Calculated properties

PBEsol run on Heusler AlHfPd2, at 4 gigapascals finished: lattice constant a = 6.301 Å, density = 11.11 g/cm³, mean distance to the nearest neighbour = 2.729 Å, shortest distance from Al to its first shell of neighbours = 2.729 Å, longest distance from Al to its first shell of neighbours = 2.729 Å, change in volume = -2.154 % [lab value: AlHfPd2 (Fm-3m) at ambient pressure: a = 6.373 Å (polycrystal, powder X-ray diffraction)]
PBEsol run on GaPd2Sc in Fm-3m, No. 225 finished: lattice constant a = 6.296 Å, density = 8.716 g/cm³, mean distance to the nearest neighbour = 2.726 Å [lab value: a = 6.346 Å (diffraction)]
PBEsol run on hexagonal B2V, [11-20] axis strained uniaxially by +1.5% finished: lattice constant a = 2.988 Å, lattice constant c = 2.978 Å, density = 5.192 g/cm³, mean distance to the nearest neighbour = 1.906 Å, shortest distance from V to its first shell of neighbours = 2.271 Å, longest distance from V to its first shell of neighbours = 2.291 Å [lab value: unstrained B2V (C32 (AlB2 type), P6/mmm): a = 2.998, c = 3.055 Å; unstrained B2V (hexagonal, P6/mmm): density 5.1 g/cm³ (theoretical density)]
PBEsol run on CuAu-type GaInP2, +1% isotropic strain within the (001) plane finished: lattice constant a = 4.031 Å, lattice constant c = 5.633 Å, density = 4.471 g/cm³, mean distance to the nearest neighbour = 2.427 Å, shortest distance from In to its first shell of neighbours = 2.529 Å, longest distance from In to its first shell of neighbours = 2.529 Å
PBEsol run on rock salt CTi, [111] axis strained uniaxially by -0.5% finished: lattice constant a = 4.290 Å, density = 5.039 g/cm³, mean distance to the nearest neighbour = 2.145 Å, shortest distance from C to its first shell of neighbours = 2.145 Å, longest distance from C to its first shell of neighbours = 2.145 Å, mean transverse strain = 0.124 % [lab value: unstrained CTi (NaCl type, Fm-3m): a = 4.327 Å (298 K); unstrained CTi (cubic, Fm-3m): density 4.93 g/cm³ (293 K)]
PBEsol run on Nb3MoN4 in P-6m2 finished: lattice constant a = 2.945 Å, lattice constant c = 10.95 Å, density = 8.693 g/cm³, mean distance to the nearest neighbour = 2.175 Å
PBEsol run on CaCuO2 in P4/mmm, at 5 GPa finished: lattice constant a = 3.787 Å, lattice constant c = 3.082 Å, density = 5.095 g/cm³, mean distance to the nearest neighbour = 2.030 Å, shortest distance from Ca to its first shell of neighbours = 2.441 Å, longest distance from Ca to its first shell of neighbours = 2.441 Å [lab value: CaCuO2 (tetragonal, P4/mmm) at ambient pressure: a = 3.85, c = 3.16 Å]
PBEsol run on Ruddlesden-Popper Sr2TiO4 in I4/mmm finished: lattice constant a = 3.876 Å, lattice constant c = 12.52 Å, density = 5.069 g/cm³, mean distance to the nearest neighbour = 2.100 Å, shortest distance from Ti to its first shell of neighbours = 1.938 Å, longest distance from Ti to its first shell of neighbours = 1.984 Å [lab value: a = 3.886, c = 12.597 Å (K2NiF4 type), density 4.7 g/cm³]
PBEsol run on hexagonal B2Ta, at 4 gigapascals finished: lattice constant a = 3.074 Å, lattice constant c = 3.270 Å, density = 12.57 g/cm³, mean distance to the nearest neighbour = 1.987 Å, shortest distance from Ta to its first shell of neighbours = 2.413 Å, longest distance from Ta to its first shell of neighbours = 2.413 Å [lab value: B2Ta (AlB2 type, P6/mmm) at ambient pressure: a = 3.088 Å (X-ray diffraction); B2Ta (P6/mmm) at ambient pressure: density 12.58 g/cm³]
r2SCAN run on α-GeTe in R3m, No. 160, +1.5% isotropic strain within the (0001) plane finished: lattice constant a = 4.250 Å, lattice constant c = 10.85 Å, density = 5.880 g/cm³, mean distance to the nearest neighbour = 2.838 Å, shortest distance from Ge to its first shell of neighbours = 2.838 Å, longest distance from Ge to its first shell of neighbours = 3.289 Å [lab value: unstrained GeTe (rhombohedral, R3m): density 6.19 g/cm³; unstrained GeTe (rhombohedrally distorted NaCl type, R3m): a = 4.19, c = 10.6 Å]
PBEsol run on MAX-phase AlNTi2, at 15 gigapascals finished: lattice constant a = 2.890 Å, lattice constant c = 13.19 Å, density = 4.762 g/cm³, mean distance to the nearest neighbour = 2.199 Å, shortest distance from Ti to its first shell of neighbours = 2.025 Å, longest distance from Ti to its first shell of neighbours = 2.025 Å [lab value: AlNTi2 (211 MAX phase, P63/mmc) at ambient pressure: density 4.25 g/cm³; AlNTi2 (H phase, hexagonal, P63/mmc) at ambient pressure: a = 2.994, c = 13.61 Å]
PBEsol run on pyrite FeS2 in Pa-3, No. 205, at 5 gigapascals finished: lattice constant a = 5.283 Å, density = 5.405 g/cm³, mean distance to the nearest neighbour = 2.174 Å, shortest distance from Fe to its first shell of neighbours = 2.202 Å, longest distance from Fe to its first shell of neighbours = 2.202 Å, change in volume = -2.548 % [lab value: FeS2 (C2 (pyrite type), Pa-3) at ambient pressure: a = 5.42 Å (diffraction); FeS2 (Pa-3) at ambient pressure: density 5 g/cm³ (298 K)]
PBEsol run on AlCNb2 MAX phase in P63/mmc, No. 194 finished: lattice constant a = 3.091 Å, lattice constant c = 13.85 Å, density = 6.516 g/cm³, mean distance to the nearest neighbour = 2.341 Å, shortest distance from C to its first shell of neighbours = 2.169 Å, longest distance from C to its first shell of neighbours = 2.169 Å [lab value: a = 3.107, c = 13.888 Å (polycrystal, aluminium-poor samples), density 6.34 g/cm³ (polycrystal)]
PBEsol run on thortveitite (Sc2Si2O7) in C2/m finished: lattice constant a = 6.486 Å, lattice constant b = 8.502 Å, lattice constant c = 4.702 Å, density = 3.387 g/cm³, mean distance to the nearest neighbour = 1.715 Å, β of the conventional cell = 102.6 ° [lab value: a = 6.503, b = 8.498, c = 4.682 Å (structure refinement, on the paper's own axes), density 3.39 g/cm³]
PBE+D3(BJ) run on 2H-S2Sn, -0.5% isotropic strain within the (0001) plane finished: lattice constant a = 3.649 Å, lattice constant c = 5.821 Å, density = 4.522 g/cm³, mean distance to the nearest neighbour = 2.578 Å, shortest distance from S to its first shell of neighbours = 2.578 Å, longest distance from S to its first shell of neighbours = 2.578 Å [lab value: unstrained S2Sn (CdI2 type, P-3m1): a = 3.643 Å (single crystal); unstrained S2Sn (hexagonal, P-3m1): density 4.5 g/cm³]
PBEsol run on wurtzite AlN in P63mc, No. 186, -0.75% isotropic strain within the (0001) plane finished: lattice constant a = 3.090 Å, lattice constant c = 5.006 Å, density = 3.288 g/cm³, mean distance to the nearest neighbour = 1.883 Å, shortest distance from Al to its first shell of neighbours = 1.883 Å, longest distance from Al to its first shell of neighbours = 1.901 Å [lab value: unstrained AlN (P63mc): density 3.25 g/cm³ (ceramic); unstrained AlN (hexagonal, P63mc): a = 3.11, c = 4.979 Å]